| Crystal | Space group | Theory | Result | expt. |
|---|---|---|---|---|
| SnCo2Sc | No. 123 | r²SCAN | net spin moment 0.00 μ_B/atom | SnCo2Sc (Fm-3m): saturation moment per atom = 0.255 μB (at 4.2 or 5 K) |
| pyrochlore calcium pyroantimonate | - | r²SCAN | modulus of rigidity 105 GPa; E 259 GPa | - |
| Sc2Mn2Sr3As2O5 | No. 139 | HSE06 | largest local moment 4.20 μ_B; net magnetization 0.00 T | - |
| corundum-type iridium(III) oxide | - | r²SCAN | modulus of rigidity 102.7 GPa; E 273 GPa | - |
| VAlBeSiO6 | No. 33 | r2SCAN+U | largest local moment 1.51 μ_B; net magnetization 0.00 T; E(lowest non-FM order) − E(FM) -2 meV per magnetic atom | - |
| RuCr2Sb6 | No. 14 | r2SCAN+rVV10 | formation enthalpy -0.15 eV per atom | - |
| MoScN2 | No. 166 | r²SCAN | mass density 6.69 g/cm^3; cohesive energy 6.05 eV per atom; DOS at the Fermi level 0.456 per eV per atom | - |
| BeS2C2N2 | No. 5 | r2SCAN+rVV10 | net spin moment 0.00 μ_B/atom | - |
| GaCo3Mn2 | No. 166 | r²SCAN | largest local moment 3.86 μ_B; net magnetization 1.95 T; absolute spin polarisation at the Fermi level 27 %; E(lowest non-FM order) − E(FM) 16 meV per magnetic atom | - |
| Cd2AsSe4F | No. 11 | r2SCAN+rVV10 | mass density 5.02 g/cm^3; ΔE vs. competing phases 98 meV per atom; cohesive energy 2.87 eV per atom | - |
| Ga3In2N5 | No. 131 | r²SCAN | V/N 13.2 Å^3/atom | - |
| Ir5NiCo4 | No. 10 | r²SCAN | largest local moment 2.07 μ_B; net magnetization 0.92 T; absolute spin polarisation at the Fermi level 17 %; E(lowest non-FM order) − E(FM) 12.3 meV per magnetic atom | - |
| Bi2Sn3 | No. 166 | r2SCAN+rVV10 | mass density 8.28 g/cm^3; ΔE vs. competing phases 69 meV per atom; cohesive energy 3.03 eV per atom; DOS at the Fermi level 0.42 per eV per atom | - |
| MnMo3C | No. 129 | r²SCAN | mass density 8.83 g/cm^3; ΔE vs. competing phases 123 meV per atom; cohesive energy 5.50 eV per atom; DOS at the Fermi level 0.49 per eV per atom | - |
| Sr2CaHf3B6O18 | No. 146 | PBE0 | net spin moment 0.00 μ_B/atom | - |
| Co3CaB2 | No. 191 | r²SCAN | theoretical bandgap energy 0.00 eV | - |
| tetragonal ErLiO2 | - | HSE06 | mass density 6.95 g/cm^3 | - |
| ZrPb2O5 | No. 139 | r2SCAN+rVV10 | net spin moment 0.00 μ_B/atom | - |
| Si2S5 | P-1 | r2SCAN+rVV10 | formation enthalpy -0.62 eV per atom | - |
| TaBi2O5 | No. 2 | r2SCAN+rVV10 | mass density 9.30 g/cm^3; ΔE vs. competing phases 36 meV per atom; cohesive energy 5.57 eV per atom; DOS at the Fermi level 0.02 per eV per atom | - |
| fergusonite lanthanum niobate | - | PBEsol | formation enthalpy -3.21 eV per atom | - |
| Fe5VSc3 | No. 15 | r²SCAN | largest local moment 2.50 μ_B; net magnetization 0.51 T; absolute spin polarisation at the Fermi level 30 % | - |
| PtPdNi4 | No. 38 | r²SCAN | largest local moment 0.95 μ_B; net magnetization 0.64 T; absolute spin polarisation at the Fermi level 77 %; E(lowest non-FM order) − E(FM) 40 meV per magnetic atom | - |
| Co4Nb5Ge | No. 12 | r²SCAN | V/N 14.6 Å^3/atom | - |
| BaYO4B | No. 38 | r²SCAN | mass density 4.91 g/cm^3; ΔE vs. competing phases 17 meV per atom; cohesive energy 6.70 eV per atom | - |
| chromium(II) sulfide (CrS) | No. 194 | r²SCAN | V/N 16.0 Å^3/atom | volume = 14.81 Å³/atom (diffraction) |
| Cu2PSe4F | P-42m | r2SCAN+rVV10 | formation enthalpy -0.53 eV per atom | - |
| GaLaO2 | No. 166 | r²SCAN | formation enthalpy -2.70 eV per atom | - |
| CoNiS2 | No. 156 | r2SCAN+rVV10 | formation enthalpy -0.38 eV per atom | - |
| SiTe3 | No. 33 | r2SCAN+rVV10 | net spin moment 0.00 μ_B/atom | - |
| W2InYN6 | No. 14 | r²SCAN | formation enthalpy -0.72 eV per atom | - |
| Eu2Cs3Cl9 | No. 164 | HSE06 | theoretical bandgap energy 2.22 eV | - |